Computed values

According to r2SCAN-D4//PBE0-D3(BJ), the gas-phase reaction Si(NMe2)4 + HF → SiF(NMe2)3 + HNMe2 (remark: not checked against measurements) has a ΔrH(298 K) of -97.4 kJ mol⁻¹.

At the transition-state theory on optB88-vdW//r2SCAN+rVV10 level, the reaction RuO2(OH)(μ-O)* + H2 → (RuO2(OH)(μ-O)·H2)* (with its H-H bond parted) on methylated amorphous SiO2 (a model of SiOCH), with 2.8 Si-CH3 and 1.4 OH per nm², carrying the product of C-H* + RuO4 → C-(RuO4·H)* (1.45 nm² cell, gas at 10 Pa) (remark: not checked against measurements; a higher saddle may lie on the way; a spin crossing wasn't calculated; one patch of a glass that a learned potential made; the path was followed in a higher electronic state; the slab may have a lower form; with estimated vibrations) shows a log k (base 10, k in s⁻¹) for the surface reaction from the adsorbed state at 250 °C of -2.7.

According to RPBE//rev-vdW-DF2, the reaction AlCpI2* → AlI2* + (Cp)* on Al-terminated γ-TiAl(110) (remark: this method puts whole depositions too far uphill) has a ΔE of reaction with adsorbates at infinite separation of -0.48 eV.

According to RPBE at r2SCAN's lattice, a boron-for-indium substitution (B_In) in indium monophosphide (InP) (charge 0, Td symmetry, local vibrational mode: the 2nd highest of 2, 3-fold degenerate, in a phonon gap) (remark: its lab check passed, but had no case like this) has an ω_harm (64-site cell, 1 k-point) of 224 cm^-1.

At the CCSD(T)//PBE0-D3(BJ) level, the gas-phase reaction TeCl(SH) → TeCl + SH (remark: not checked against measurements; spin-orbit coupling is treated only roughly) shows a bond dissociation enthalpy, ΔH_298 of 215.0 kJ mol⁻¹.

According to r2SCAN meta-GGA, an O atom (bonded to 3 In and 1 Zn; 2.98 Å from the defect) at an O vacancy (charge 0; the missing O was bonded to 4 In; nearest metals In at 2.2 Å, In at 2.2 Å, In at 2.4 Å, In at 2.4 Å and In at 3.1 Å) in non-crystalline In–Ga–Zn oxide with [In]:[Ga]:[Zn] = 4:2:3 (remark: not checked against measurements; a learned potential made the glass; with the core hole its sign may differ) has an initial-state O 1s binding energy relative to the average for oxygen in the defect-free film of 0.37 eV and an initial-state oxygen 1s core-electron binding energy minus that of the same atom without the defect of 0.26 eV.

According to scalar-relativistic LDA, an isolated neutral Ca–Nb atom pair (lowest electronic state found, head-on collision, by centre-of-mass energy) (remark: not checked against measurements) has a distance of closest approach r0 at E = 1000 eV of 0.566 Å and a distance of closest approach r0 at E = 3000 eV of 0.3878 Å.

At the r2SCAN with HSE06 band edges level, a nickel-for-titanium substitution (Ni_Ti) in rutile titanium(IV) oxide (space group P4_2/mnm, #136) (in the growth that favours it most, with chemical potentials relative to the elements of -1.42 eV for Ni and -7.76 eV for Ti) (remark: a lower state may be missing; not checked against measurements) shows a defect formation energy of the -4 charge state for EF at the valence band edge of 10.86 eV.

At the DFT (PBEsol) level, interstitial titanium (Ti_i) diffusion in sinoite (disilicon dinitride oxide) (path: the lowest for long-range travel along one line, charge +2) (remark: a rival form or path lies close; the supercell may bias an open shell's anisotropy; not checked against measurements) shows a ΔP_min, lowest principal value of the transition-state elastic dipole tensor less the orientational average of the ground-state one (P > 0 for expansion) of 2.6 eV, a second-largest eigenvalue of the migration dipole tensor P_sad − ⟨Pgs⟩, ground state averaged over its orientations, positive sign for dilation of 3.3 eV and a maximum eigenvalue of the elastic dipole difference P_saddle − ⟨Pgs⟩, with ⟨ ⟩ the average over orientations (positive = expansive) of 10.7 eV.

According to harmonic transition-state theory on r2SCAN+rVV10//rev-vdW-DF2, HCOOH* → HCO* + OH* on CO-precovered Ru(0001) (9.8 CO/nm²) (1.02 nm² cell) (remark: the same calculation in rev-vdW-DF2 missed its lab check on clean surfaces' barriers; the barrier may be too high, as the path starts above the reactants' lowest state; any barrier to entering the layer is left out) has a log10 of the reactive sticking probability at 300 °C, assuming no blocking by the layer of -1.8.

According to LAK on r2SCAN geometries, an O atom (bonded to 1 In and 2 Zn; to 1 In and 3 Zn without the defect; 2.76 Å from the defect) at an O vacancy (charge +2; the missing O was bonded to 1 In, 1 Ga and 1 Zn; nearest metals Zn at 2.0 Å, In at 2.3 Å, Ga at 2.5 Å, Zn at 3.1 Å and In at 3.3 Å) in melt-quenched amorphous InGaZnO4 (quench rate 270 K/ps) (remark: such values missed their lab check; a learned potential made the glass; the sign means little, as η is near 1) has a nuclear quadrupole coupling constant C_Q of ¹⁷O of -5.23 MHz.

At the PBE0-D3(BJ) on r2SCAN+rVV10 geometries level, the reaction Si-CH3 + H2O → Si-OH + CH4 of one molecule with one Si-CH3 bond in organosilicate glass (SiCOH) with CH3/Si = 2/3 (Si27C18O45H54 model) (at one 1.83 Å bond picked for a low transition state, with the attacked Si bonded to 3 O and 1 C, and the leaving C to 3 H and 1 Si at angles of 111°, 111° and 111° to the bond) (remark: the glass is a bond-switching model) shows a theoretical Γ-point band gap of the cell before the molecule is introduced of 7.88 eV, a theoretical zone-center band gap of the supercell with the intact molecule next to the reaction site of 7.54 eV, a theoretical transition-state band gap at Γ of 6.78 eV and a theoretical cell bandgap at the Γ point after the reaction of 7.94 eV.

According to LAK on r2SCAN geometries, an O atom (bonded to 2 In, 1 Ga and 1 Zn; 3.61 Å from the defect) at interstitial H (charge -1; as a hydroxyl; nearest metals Zn at 2.3 Å, Zn at 2.6 Å, Zn at 2.6 Å, In at 2.7 Å and Ga at 3.0 Å) in amorphous In-Ga-Zn oxide (In:Ga:Zn = 5:1:3) (remark: such values missed their lab check; a learned potential made the glass; it may ionize in a larger cell; metals trap two of the electrons, and in HSE06 such forms are almost never as stable as charge +1) has a nuclear quadrupole coupling constant C_Q of ¹⁷O of 2.17 MHz.

At the LDA on rescaled PBEsol geometries level, the (557) surface of Ir (space group Fm-3m) (unreconstructed, vicinal to (111)) (remark: not checked against measurements) shows an E_vac − EF of 5.7 eV. Experimentally, Ir (fcc, Fm-3m) has a work function of 5.3 eV (polycrystal).

According to DFT (PBEsol), an ordered alloy with Sb substituting for 1 of 16 Si atoms in elemental silicon (Si) (space group Fd-3m, #227) (neutral Si15Sb cell of symmetry F-43m, in tension along [111], other stresses relaxed) has a σ_true (tension, ε = 1%) of 1.25 GPa, a σ_true (tension, ε = 2.5%) of 3.20 GPa, a σ_true (tension, ε = 5%) of 6.50 GPa, a σ_true (tension, ε = 7.5%) of 9.92 GPa, a σ_true (tension, ε = 10%) of 13.0 GPa and a σ_true (tension, ε = 12.5%) of 15.1 GPa.

At the PBE0-D3(BJ)//ωB97X-D3(BJ) level, the loss of I⁻ from CFCl2I on gas-phase electron attachment to leave neutral CFCl2 (remark: not checked against measurements) shows a 0 K thermochemical threshold energy of -1.19 eV.

At the RPBE//r2SCAN+rVV10 level, the reaction OH(surface) + 1/2 Br2(g) → Br(surface) + 1/2 O2(g) + 1/2 H2(g) on hydroxylated monoclinic HfO2(001), with 7.6 bridging OH per nm², after replacing 7.6 OH per nm² by Br (1.05 nm² cell) (remark: not checked against measurements) shows a cumulative average reaction energy up to this coverage, starting from zero of 2.25 eV.

At the DFT (PBEsol) level, Cr-doped polar orthorhombic Hf0.5Zr0.5O2 (Pca2₁) with Cr on 6.25% of cation sites and charge-compensating vacancies on 1.56% of O sites (stress-free, one quasi-random Hf15Zr15Cr2O63 cell, single domain, axis 1 the long one and 3 along the polarization as counted from fluorite) (remark: not checked against measurements) shows a piezoelectric charge coefficient (d33) of -3.0 pm/V, a piezoelectric charge coefficient (d31) of -2.0 pm/V, a piezoelectric charge coefficient (d32) of -1.8 pm/V, a piezoelectric charge coefficient (d15) of -2.8 pm/V, a piezoelectric charge coefficient (d24) of 7.6 pm/V and a d33,f piezo coefficient of a clamped thin film (c-axis direction) of -4.24 pm/V.

According to B2GP-PLYP-D3(BJ)//ωB97X-D3(BJ), the gas-phase dissociative electron attachment e⁻ + P(iPr)Cl2 → PCl2 + iPr⁻ (remark: not checked against measurements) has a 0 K thermochemical threshold energy of 3.11 eV.

According to scalar-relativistic ωB97M-V, an isolated neutral N–Tl atom pair (lowest electronic state found, relative to the separate atoms) (remark: not checked against measurements; lacks spin-orbit coupling, which matters here) has an E_int at R = 0.8 Å of 171.8 eV, an E_int at R = 0.9 Å of 104.8 eV, an E_int at R = 1 Å of 64.54 eV, an E_int at R = 1.1 Å of 39.62 eV, an E_int at R = 1.2 Å of 23.98 eV and an E_int at R = 1.3 Å of 14.19 eV.

At the PBEsol on rescaled r2SCAN geometries level, a free-standing wire, 0.75 nm across and running along [111], of columbium (Nb) (space group Im-3m, #229) (7 atoms per repeat) shows a Fermi-level DOS per atom of 1.33 states/(eV atom).

According to DFT (PBEsol), LaAu (space group Cmcm, #63) (axes a < c < b) has an a-axis lattice constant of 3.937 Å, a length of lattice vector b of 11.375 Å and a unit-cell edge length c of 4.756 Å. In the lab, it shows a = 3.95, b = 11.2, c = 4.78 Å (on the paper's own axes).

According to rev-vdW-DF2, the band of the wag of H bonded to two Ga (one mode per cell) at the reacting site after the step H2O(g) → OH* + H* (at an adatom and the nearest rest atom (bare Ga and bare Ga)) on clean GaN(0001)-2×2 with Ga adatoms (1.0 nm² cell) (remark: not checked against measurements; the product may have lower forms) has an IR intensity per cell with the field normal to the surface of 0.0 km/mol.

At the r2SCAN meta-GGA level, 3C-SiC (F-43m) with Sn on 1.56% of the Si sites (7.6×10²⁰ cm⁻³) (periodic array of neutral dopants, at the undoped r2SCAN lattice, no spin-orbit coupling) (remark: not checked against measurements) shows a folding-corrected conduction band slope dE/dk relative to the undoped band's, at the energy one electron per dopant would fill up to of 0.99, an unfolded CB spectral weight at EF assuming 1 e⁻ per dopant of 99 %, a projection of the conduction band onto Sn atoms at the Fermi energy for one electron per dopant atom of 1.9 % and a replaced-atom character of the undoped conduction band at the energy corresponding to a filling of one electron per dopant of 1.1 %.

At the HISS level, a vacancy of N in wurtzite AlN (space group P63mc) (net spin 0 μB at charge +1 and 1 μB at charge 0) (remark: this method missed its lab check) shows a (+/0) charge transition level above the VBM of 4.83 eV and a (+/0) charge transition level below the CBM of 1.79 eV.

According to transition-state theory on PBE0-D3(BJ), the gas-phase reaction SbF3 + H2O → SbF2(OH) + HF (remark: not checked against measurements; the saddle lies below the separated products; the barrier from the reactants' complex may be much higher) has a lg(k′/s⁻¹) at 200 °C and 100 Pa coreactant partial pressure, pseudo-first-order of 0.0, a lg(k′/s⁻¹) at 300 °C and 100 Pa coreactant partial pressure, pseudo-first-order of 0.5 and a lg(k′/s⁻¹) at 400 °C and 100 Pa coreactant partial pressure, pseudo-first-order of 0.9.

According to DFT (PBEsol), Cu_4 on clean RuAl(110) (lowest form found, unreacted with the surface) (remark: the same calculation in r2SCAN+rVV10 missed its lab check) has a cluster binding energy per atom vs. separated adatoms on the surface (positive = bound) of 0.29 eV, a single-atom removal energy, referenced to an isolated adatom on the surface of 0.53 eV, a formation energy per atom with respect to bulk metal of 0.29 eV, an Eb = (E_slab + n E_atom − E_cluster/slab)/n of 3.79 eV and a dissociation energy into adsorbed 2-atom and 2-atom clusters of 0.59 eV.

According to r2SCAN-D4//ωB97X-D3(BJ), gaseous Ru(NH2)2⁺ (doublet, cation of: diamidoruthenium) has a ΔEel(doublet → quartet) of 0.10 eV.

According to RPBE//rev-vdW-DF2, AlBrCl2 adsorbed on the Al-terminated Al3Ti(110) surface (remark: the same calculation in rev-vdW-DF2 missed its lab check) has an adsorption energy ΔE_ads (exothermic negative) of -1.23 eV and a formation energy ΔEf with respect to solid aluminum and gaseous HBr, HCl and H2 of -4.13 eV.

According to r2SCAN+rVV10, isolated Cr atom on a suspended pristine 1T-HfSe2 monolayer (at the transition state for passing through) (remark: the spin state depends on the k-mesh) has a Hirshfeld moment on Cr of 3.83 μ_B and a net magnetic moment (spin) of 4 μ_B.

At the detailed balance with unit sticking on r2SCAN+rVV10//rev-vdW-DF2 level, iodine adatom on the (110) face of NiAl with both aluminum and nickel in the terminating layer (remark: the same calculation in rev-vdW-DF2 missed its lab check on binding energies) shows a log10 of the desorption rate constant in s⁻¹ at 200 °C of -16.5, a log10 of the desorption rate constant in s⁻¹ at 300 °C of -11.2 and a log10 of the desorption rate constant in s⁻¹ at 400 °C of -7.5.

According to ωB97X-D3(BJ), gaseous MnMe(CO)2 (name: dicarbonyl(methyl)manganese) has a smallest manganese–carbon internuclear separation (central atom to ligand) of 2.042 Å, a largest Mn–C separation between centre and ligand of 2.061 Å, a minimum C-Mn-C angle of 94 deg and a largest C–Mn–C bond angle of 133 deg.